Cu4BrCl3 [P-43m]
functional: GGA-PBEsol
harmonic mean of the directional hole effective masses: 0.607 m0
Voigt–Reuss–Hill shear modulus: 11.16 GPa
aggregate Young's modulus Y (VRH): 31.53 GPa
maximum zone-centre phonon frequency ω_max of the modelled cell: 247.6 cm^-1
excess enthalpy over a mechanical mixture of F-43m CuBr and F-43m CuCl: 2.383 meV per atom
VRH Poisson's ratio: 0.413

sodium strontium antimonide NaSrSb [P-62m], in the unit cell of NaSrAs
functional: DFT-LDA
theoretical band gap: 0.80 eV

SiGe [P-6m2], +2.4% biaxial strain parallel to (0001)
functional: DFT-LDA
V/N: 21.4 Å³/atom

barium trisulfide (BaS3) [P-421m], -3% biaxial strain parallel to (110)
functional: GGA-PBEsol
theoretical minimum direct band gap: 1.179 eV
experiment: BaS3 (P-421m): optical gap = 2.6 eV (give or take 0.1, at room temperature, from a Tauc plot of transmittance, on a polycrystalline film)

hafnium niobium carbide HfNbC2 [P4/mmm], periodic 1/1 multilayer
functional: RPBE
V/N: 12.0 Å³/atom

Li2O [Fm-3m], at 3 GPa
functional: DFT-LDA
V/N: 7.7 Å³/atom
experiment: Li2O (Fm-3m) at ambient pressure: volume = 8.18 Å³/atom (diffraction)

LiMgPtSn intermetallic [F-43m]
functional: PET-OMAD-S (machine-learned potential)
compression modulus: 91 GPa

indium phosphide (InP), -1% biaxial strain parallel to (111)
functional: r²SCAN
harmonic mean of the directional hole effective masses: 0.173 m0
E_strain: 2.764 meV per atom
average in-plane stress (σxx + σyy)/2 (tensile > 0): -1.514 GPa
experiment: unstrained InP (F-43m): hole mass = 0.64 m_e

rhombohedral sodium azide
functional: MACE-MPA-0+D3(BJ) (machine-learned potential)
E_f: -0.27 eV/atom
experiment: formation enthalpy = 21.7 kJ/mol (298.15 K)

lanthanum magnesium germanide LaMg2Ge2 [P-3m1]
functional: GGA-PBEsol
elastic stiffness c33: 79.33 GPa
elastic stiffness c44: 30.90 GPa
directionally averaged bare plasma frequency: 4.235 eV
ab-plane unscreened plasma frequency: 4.226 eV
intraband plasma frequency ωp (E ∥ c): 4.254 eV
direction-averaged ρλ: 15.55 10⁻¹⁶ Ω m²

WNb2 intermetallic [P-3m1]
functional: GGA-PBEsol
e-ph resistivity at 300 K (I ∥ ab): 9.222 μΩ·cm
ρc (phonon-limited, 300 K): 9.279 μΩ·cm
dimensionless electron–phonon coupling λel-ph: 0.582
mean free path le of conduction electrons at 300 K: 7.168 nm

CrB-type nickel monoboride, -3.6% (100) biaxial strain, out-of-plane dimension fixed
functional: revPBE
average DOS within approximately ±0.2 eV of the Fermi level: 0.266 states/eV per atom
average electron speed at the Fermi level: 4.617 10⁵ m/s

zinc-blende ZnS, under uniaxial strain of +2% in the [110] direction
functional: r²SCAN
theoretical band gap: 2.62 eV
experiment: unstrained ZnS (F-43m): band gap = 3.7 eV (295 K, optical transmission)

WC-type zirconium monotelluride, under uniaxial strain of +2.4% in the [0001] direction
functional: GGA-PBE
remark: doubtful
average DOS within approximately ±0.2 eV of the Fermi level: 0.143 states/eV per atom

scandium yttrium gallium nitride ScYGaN3 [P3m1]
functional: GGA-PBEsol
lowest zone-centre optic mode frequency (negative when imaginary): 94.24 cm^-1
mean clamped-ion dielectric constant: 9.759
orientationally averaged refractive index in the long-wavelength limit: 3.124

alpha-magnesium hydride
functional: HSE03
theoretical band gap: 4.52 eV

TiTaNb2 [P4mm]
functional: AM05
E_f: 0.04 eV/atom

Al3P2As [P3m1]
functional: PET-OMat-S (machine-learned potential)
compression modulus: 77 GPa

ScAlN2 [P-4m2], -2.4% biaxial strain in the (001) plane, other dimensions held
functional: GGA-PBEsol
remark: without LO-TO splitting
maximum zone-center phonon frequency (no LO-TO splitting): 700 cm^-1

rutile rhodium dioxide, 1.5 GPa
functional: GGA-PBEsol
average DOS within approximately ±0.2 eV of the Fermi level: 0.596 states/eV per atom
directionally averaged bare plasma frequency: 3.770 eV
ab-plane unscreened plasma frequency: 3.946 eV
intraband plasma frequency ωp (E ∥ c): 3.390 eV
direction-averaged ρλ: 10.95 10⁻¹⁶ Ω m²
in-plane ρ0 × λ (⊥ c): 10.51 10⁻¹⁶ Ω m²

Li2AuGa intermetallic [F-43m]
functional: optB88-vdW
V/N: 15.2 Å³/atom
experiment: volume = 14.81 Å³/atom (diffraction)

zinc-blende aluminum phosphide, +3% biaxial strain parallel to (001)
functional: GGA-PBE
remark: doubtful: the result may have an error that comes from the set-up or the analysis
effective mass of electrons: 0.38 m0

L12 YPt3 [Pm-3m], +2% biaxial strain in the (001) plane, other dimensions held
functional: GGA-PBEsol
ρ(300 K): 16.8 μΩ·cm

cubic perovskite potassium magnesium hydride, under uniaxial strain of -1.5% in the [111] direction
functional: mBJ
effective mass of electrons: 0.45 m0